Computed values

[DFT-PBE] Ge2ZrTiO6 in Fm-3m, #225 (remark: doubtful): hole mass (harmonic mean over directions) = 1.582 m_e
[DFT-PBEsol] Hf4VCr2N7 in C2/m: formation energy = -1.35 eV per atom
[PET-MAD-S 1.6 (machine-learned potential)] Zr2SiGe in Pmn2_1, #31: formation energy = -0.93 eV per atom
[DFT (LDA)] SnSiO4 in Pmn2_1, #31, (100)-plane biaxial strain: +0.75%: volume = 9.9 Å³ per atom
[DFT (LDA)] MoWTi2Si4 in Pm, #6, (001)-plane biaxial strain: +3%: volume = 14.4 Å³ per atom
[MACE-MPA-0 (machine-learned potential)] rhombohedral germanium monotelluride, (0001)-plane biaxial strain: -2.4% (remark: without LO-TO splitting): highest zone-center phonon frequency = 155 cm⁻¹ [measured: unstrained GeTe (R3m): highest zone-centre phonon = 123 cm⁻¹ (Raman)]
[revPBE] Ba4ZrTiSn2O12 in I4/mmm, +2% biaxial strain in the (100) plane: mean electron effective mass = 0.30 electron masses
[DFT-PBEsol] GeSi2N4 in Pm, #6, (001)-plane biaxial strain: +2.4%: lattice constant a = 7.943 Å, lattice constant b = 3.038 Å, lattice constant c = 7.699 Å, density = 3.847 g/cm³, mean distance to the nearest neighbour = 1.767 Å, shortest distance from N to its first shell of neighbours = 1.724 Å